With DFT-r2SCAN, we obtain for cleavage through a sheet of As on Cu sites in the (100) plane of Cu [Fm-3m] (3.92 As per nm² or 1 per 4 primitive cells of the plane, neutral cell, cut between atomic planes 1.79 Å apart, with As on the relaxed surface after cleaving) a work function φ (of the face with As) of 4.46 eV.
Calculations on a (30$\bar{3}$1)-oriented Co surface [P6$_3$/mmc, hexagonal] (non-reconstructed, misoriented from (10$\bar{1}$0), terraces capped by a narrowly spaced plane pair, energetically preferred edge termination at the PBEsol level, its lowest-coordination site being Co with 8 nearest neighbors) with LDA on rescaled PBEsol geometries (remark: not checked against measurements) yield a work function φ of 5.16 eV. Experimentally, Co (phase not stated) has a work function of 5 eV (clean surface in vacuum).
Calculations on (001) cleavage through a layer of substitutional Se on Si sites in MoSi$_2$ [I4/mmm, tetragonal] (C11b structure, 2.44 Se per nm² or 1 per 4 primitive cells of the plane, charge-neutral cell, cleaved between atomic planes 1.33 Å apart, Si-terminated on both sides, Se at the relaxed surface after cleavage) with DFT-r2SCAN yield a work function φ (of the face with Se) of 4.49 eV.
Calculations on a (001)-oriented NbP surface [I4$_1$md, tetragonal] (NbAs prototype, asymmetric 17.2 Å slab optimized with 1×1 periodicity, cut across a 1.91 Å interplanar gap, one side ending in Nb and the other in P) with DFT-r2SCAN (remark: r2SCAN probably overstates the clean faces' magnetism; the clean faces are a reconstruction, which may need heat to form) yield a work function φ (on the side cut with Nb outermost) of 4.53 eV and a work function φ (on the side cut with P outermost) of 5.54 eV.
With LDA on rescaled PBEsol geometries, we obtain for a (132)-oriented Pt surface [Fm$\bar{3}$m, cubic] (stepped surface with (111) terraces, unreconstructed) (remark: not checked against measurements) a work function φ of 5.81 eV. As measured, Pt (Fm-3m) has a work function of 5.64 eV (polycrystal, photoelectric effect).
With DFT-r2SCAN, we obtain for a (0001)-oriented InGaZnO$_4$ surface [R3m, rhombohedral] (cation-ordered R3m structure, 17.2 Å slab, relaxed in the 1×1 cell, cut between atomic planes 1.96 Å apart, with O outermost on one side and Ga and O on the other) (remark: a lower structure may be missing; may depend on the slab's thickness) a work function φ (on the side cut with O outermost) of 7.12 eV and a work function φ (on the side cut with Ga and O outermost) of 3.15 eV.
Calculations on cleavage through a sheet of Ta on Ru sites in the (0001) plane of Ru [P63/mmc] (3.95 Ta per nm² or 1 per 4 primitive cells of the plane, neutral cell, cut between atomic planes 2.13 Å apart, with Ta on the relaxed surface after cleaving) with DFT-r2SCAN yield a work function φ (of the face with Ta) of 4.96 eV.
With DFT-r2SCAN, we obtain for a (211)-oriented CoAl surface [Pm$\bar{3}$m, cubic] (slab: 16.1 Å, cut: stepped, 2D cell: 4.88 Å × 7.98 Å) a work function φ of 4.69 eV.
With RPBE, we obtain for Al(111) with a top layer of composition Al0.75Zr0.25 (remark: the added element's arrangement is assumed) a work function φ of 3.99 eV.
Calculations on the (7 11 9) face of TiN [Fm$\bar{3}$m, cubic] (vicinal of N-terminated (111), unreconstructed, edge termination lowest in energy in PBEsol at mid chemical potentials, least-coordinated N with 3-fold coordination, N-deficient by 1 atom per period relative to bulk and terraces) with DFT-PBEsol (remark: not checked against measurements) yield a work function φ of 5.68 eV.
Calculations on the (855) surface of W [Im-3m] (unreconstructed, vicinal to (211)) with LDA on rescaled PBEsol geometries (remark: not checked against measurements) yield a work function φ of 4.49 eV. In experiments on W (Im-3m), the work function is 4.55 eV (experimental value from the review of Kawano).